compound & symmetry & system & functional & largest atomic spin magnetic moment [Bohr magnetons] & experimental value \\
\hline
AgGe2MnO6 & P2 & - & DFT-r2SCAN & 3.750 & - \\
BaCoGe2O6 & C2/c & - & PBE+U & 2.730 & - \\
O4SeV & P21/c & in the ferromagnetic phase & mBJ & 0.963 & - \\
Co9Si5Y4 & R-3m & - & DFT-PBE & 0.000 & - \\
CoF4Li & P21/c & in the ferromagnetic phase & DFT-PBEsol & 3.102 & CoF4Li (P21/c): ordered moment = 3.62 μB (for Co, at 2 K, by neutron diffraction, on a powder) \\
CrPCl & - & sheet, +3% uniaxial strain in its plane, at right angles to a shortest lattice vector & HSEsol & 2.890 & - \\
Ag2CeSi2 & I4/mmm & - & DFT-PBEsol & 0.560 & ordered moment = 0.93 μB (for Ce) \\
corundum V2O3 & R-3c & - & rSCAN & 1.226 & ordered moment = 1.2 μB (for V) \\